First-principles data

formula & symmetry & case & method & remark & result & lab value \\
\hline
In2O3: In2O3 with 1 N, 2 O and 1 H added, structure 29b7a3 & - & - & r2SCAN & - & energy relative to the starting structure -0.98 eV & - \\
half-Heusler ZrIrSb & - & - & r2SCAN+rVV10 & - & density 10.71 g/cc; formation energy with respect to competing phases -327 meV/atom; crystal binding energy relative to isolated atoms 6.55 eV atom⁻¹ & - \\
alpha-WSi$_2$ & - & - & r2SCAN & - & net magnetization 0.0 μB per atom & - \\
α-GeS & - & - & vdW-DF3-opt2 & - & cell volume per atom 21 Å^3/atom & volume = 20.54 Å³/atom (diffraction) \\
CsNdHf2O6 & P4/mmm & - & r2SCAN & - & cell volume per atom 18 Å^3/atom & - \\
InGa3N4 & P63mc & - & r2SCAN & - & net magnetization 0.0 μB per atom & - \\
Na$_3$DyCl$_6$ & P-31c, no. 163 & element: Na, temperature: 600, vacancies: 2 & PET-OMat corrected by r2SCAN+rVV10, by classical dynamics & an upper limit & log₁₀ of the sodium self-diffusion coefficient (or its upper limit) from molecular dynamics with a DFT-corrected interatomic potential at 600 K with 2% of Na sites vacant -6.15 cm²/s; log σ$_{ion}$ (or upper bound) for Na at T = 600 K and 2% Na-site vacancy concentration -1.29 log₁₀ of S/cm & - \\
MgNi$_2$Sn & Fm-3m, no. 225 & - & r2SCAN & - & density 7.58 g/cc; crystal binding energy relative to isolated atoms 3.80 eV atom⁻¹; total DOS at the Fermi energy 0.479 per eV per atom & - \\
PbP2O7 & R-3 & - & r2SCAN+rVV10 & - & net magnetization 0.0 μB per atom & - \\
BaPbTi$_2$O$_6$ & R3m, no. 160 & - & HSE06 & - & computed smallest valence-to-conduction band separation at the same k-point 3.99 eV & - \\
cubic GaN, doped with 10^15 cm⁻³ Mg, grown at 960 °C with anion share 1 and 10^−1 bar of hydrogen, annealed at 800 °C & - & - & r2SCAN & hydrogen from H2 or its compound with the anion, whichever gives it the lower chemical potential & 300 K Fermi level 0.297 eV; acceptor depth 0.127 eV & - \\
α-NdIr$_2$Si$_2$ & - & (001)-oriented surface & RPBE & - & RPBE energy barrier for dissociative chemisorption of N$_2$(g) 0.85 eV; activation barrier E$_a$ for N$_2$(ads) dissociation calculated with the RPBE functional 0.97 eV; transition-state energy E$_{TS}$ for dissociative adsorption of N$_2$ with the RPBE functional 0.85 eV; ΔE$_{ads}$ of undissociated N$_2$ at the RPBE level -0.12 eV; RPBE dissociative adsorption energy of N$_2$ (adjacent fragments) -2.04 eV & - \\
spinel CdIn$_2$Se$_4$ & - & - & r2SCAN+rVV10 & - & cell volume per atom 26 Å^3/atom & - \\
KRhP & P4/nmm & - & vdW-DF3-opt2 & - & net magnetization 0.0 μB per atom & - \\
KVTeO6 & P21/m & - & r2SCAN+U & - & density 3.69 g/cc; formation energy with respect to competing phases 78 meV/atom & - \\
TeClF$_5$ & P1, no. 1 & - & r2SCAN+rVV10 & - & formation energy -1.9 eV atom⁻¹ & - \\